Simulation summary

purple gold (AuAl2), uniaxial strain ε = +1% along [111] / optB88-vdW / calculated band gap 0.0 eV [experiment: unstrained AuAl2 (Fm-3m): band gap 0 eV (a metal, no gap)]
Ni3Ag3Al2 [Pmm2], (001) biaxial strain, ε = -1% / PET-OMat-S (machine-learned potential) / mean atomic volume 14 A^3/atom
thorium diarsenide (ThAs2) [P4/nmm] / r²SCAN / ΔE_f -1.2 eV/atom
scandium orthotantalate (ScTaO4) [Cmc21], uniaxial strain ε = +1.2% along [100] / r²SCAN / maximum first-shell bond length around scandium 2.562 Å / average transverse strain -0.462 %
Ga2S2Te [I41md], at 1 GPa / GGA-PBEsol / mean atomic volume 25 A^3/atom
ScGaN2 [P-3m1] / GGA-PBE / density ρ 5.552 g/cm^3 / ⟨d_NN⟩ 2.194 Å / lattice constant a 3.123 Å / c-axis length 15.15 Å / ⟨d_NN⟩ (Ga site, 6-fold coordination) 2.175 Å
NaSbSeTe [R3m] / GGA-PBE / average electron effective mass 0.15 m_0
beta-gallia [C2/m], (001) biaxial strain, ε = -1.2% / GGA-PBEsol / lattice constant a 12.13 Å / length of lattice vector b 3.013 Å / c-axis length 5.860 Å / density ρ 5.983 g/cm^3 / ⟨d_NN⟩ 1.862 Å / smallest first-neighbour distance of oxygen 1.836 Å [experiment: Ga2O3 (monoclinic beta, C2/m): a = 12.219, b = 3.04, c = 5.805 Å (ceramic, powder XRD, on the paper's own axes); unstrained Ga2O3 (β, C2/m): density 5.863 g/cm³]
trigonal potassium fluorogermanate, uniaxial strain ε = +1% along [0001] / GGA-PBEsol (remark: without LO-TO splitting) / maximum zone-center phonon frequency (no LO-TO splitting) 581 1/cm [experiment: unstrained K2GeF6 (P-3m1): highest zone-centre phonon 630 cm⁻¹ (powder, Raman)]
α-lithium hexahydroaluminate, uniaxial strain ε = +2% along [0001] / GGA-PBEsol / calculated min. direct gap 3.612 eV
Rb5CuSe3 [P-62m], (11-20) biaxial strain, ε = +3% / r²SCAN / wavenumber of the lowest-lying optical phonon at the Brillouin zone centre (negative if imaginary) 20.95 1/cm
MgZn2O3 [P63mc], +2% biaxial strain in the (10-10) plane / CHGNet 0.3.0 (machine-learned potential) / strain energy 4.425 meV atom⁻¹ / average in-plane stress (σ_xx + σ_yy)/2 (tensile > 0) 2.925 GPa
vanadium mononitride (VN) [P63/mmc], (0001) biaxial strain, ε = -1% / GFN1-xTB (tight binding) / wavenumber of the lowest-lying optical phonon at the Brillouin zone centre (negative if imaginary) 198.7 1/cm
Cd2Zn4S3Te3 [Cm] / r2SCAN+D3(BJ)-ATM / calculated min. direct gap 1.007 eV
Zr3NbTi4Si8 [Pmm2] / r²SCAN (remark: doubtful: it includes the strain energy of another functional's geometry) / ΔE_f -0.5 eV/atom
Al2InGa3N3As3 [P31m] / r²SCAN / average DOS within approximately ±0.4 eV of the Fermi level 0.161 states/eV per atom
ScTiInC [P-6m2] / GGA-PBEsol / ΔE_f -0.7 eV/atom
NiAgAl3 [P3m1], (0001) biaxial strain, ε = +3.6% / EAM (force field) / mean atomic volume 18 A^3/atom
Sn4S5Se3 [Cm], (001) biaxial strain, ε = -1% / PET-OMat-S (machine-learned potential) / strain energy 1.384 meV atom⁻¹ / average in-plane stress (σ_xx + σ_yy)/2 (tensile > 0) -0.894 GPa
WOS [Cmmm], uniaxial strain ε = +2% along [100] / optB86b-vdW / mean atomic volume 15 A^3/atom
NaNbO2S [P4/mmm], under 10 GPa pressure / optB88-vdW / calculated band gap 1.0 eV
La4TlCoO8 [Cmmm] / PBE+U / ΔE_f -2.8 eV/atom
YAl2N3 [P-3m1], same cell size and shape as YSc2N3 / DFT-LDA / calculated band gap 1.0 eV
Hf3CN2 [I4/mmm] / WC / calculated band gap 0.0 eV